Calculated properties

Task: estimate the MACE-MPA-0 (machine-learned potential) result for Nb₂Fe₃Sn₂ intermetallic (R3m).
Answer: lowest zone-center optical phonon frequency (negative if imaginary) 116.4 cm⁻¹

Q: What does hybrid DFT (HSE06) give for MgSiN₂ (R3m)?
A: The calculated VBM–CBM gap is 2.94 eV.
Measurements on MgSiN2 (wurtzite-type superstructure, orthorhombic, Pna21) find a band gap of 5.6 eV (powder, X-ray absorption and emission spectroscopy).

Task: estimate the DFT (r2SCAN) result for LaCuAl₅ intermetallic (P4/mmm).
Answer: average volume per atom 19.1 A^3/atom

Q: What does PET-OMat-S (machine-learned potential) give for Zr2TiAu (P4/mmm) (+0.8% biaxial strain in the (100) plane)?
A: The average volume per atom is 20.3 A^3/atom.

Task: estimate the AM05 result for CoZn intermetallic (Pm-3m).
Answer: E_form -0.03 eV/atom

Task: estimate the r²SCAN0 result for the mercury molybdenum oxide HgMoO₄ (C2/c) (+0.8% [100] uniaxial strain).
Answer: calculated VBM–CBM gap 4.52 eV

Task: estimate the DFT (PBEsol) result for Cd2HgMgS4 (R3m).
Answer: electron band mass 0.10 m_e

Task: estimate the HISS result for moganite (SiO2) (C2/c) (+1.5% biaxial strain in the (010) plane).
Answer: calculated minimum direct energy gap 8.952 eV
Experimentally, unstrained SiO2 (P42/mnm) has an optical gap of 8.75 eV (single crystal, 290 K, optical absorption threshold).

Q: What does rSCAN give for Ta₂AuAl intermetallic (P4/mmm)?
A: The average volume per atom is 16.8 A^3/atom.

Q: What does hybrid DFT (HSE06) give for Li₂Ga intermetallic (Cmcm) (-1% [010] uniaxial strain) (remark: without LO-TO splitting)?
A: The highest phonon wavenumber at q = 0 (without LO–TO splitting) is 416 cm⁻¹.

Q: What does vdW-DF-cx give for MoFe₅ intermetallic (C2/m) (remark: doubtful: it includes the strain energy of another functional's geometry)?
A: The E_form is 0.04 eV/atom.

Q: What does PET-MAD-S 1.6 (machine-learned potential) give for La2TeS (P63/mmc)?
A: The lowest zone-center optical phonon frequency (negative if imaginary) is 54.40 cm⁻¹.

Q: What does GW (G₀W₀@r²SCAN) give for SnHf₂SiO₈ (Cmmm)?
A: The calculated minimum direct energy gap is 3.990 eV.

Task: estimate the DFT (PBEsol) result for Li2AgAsS4 (I-42m) (+4.5% biaxial strain in the (100) plane, other dimensions held) (remark: without LO-TO splitting).
Answer: highest phonon wavenumber at q = 0 (without LO–TO splitting) 365 cm⁻¹

Task: estimate the rVV10 result for AgAuN₄Te₂ (P-1).
Answer: average volume per atom 26.3 A^3/atom

Task: estimate the r²SCAN+SOC result for Tl₃VSe₃S (R3m).
Answer: average volume per atom 29.1 A^3/atom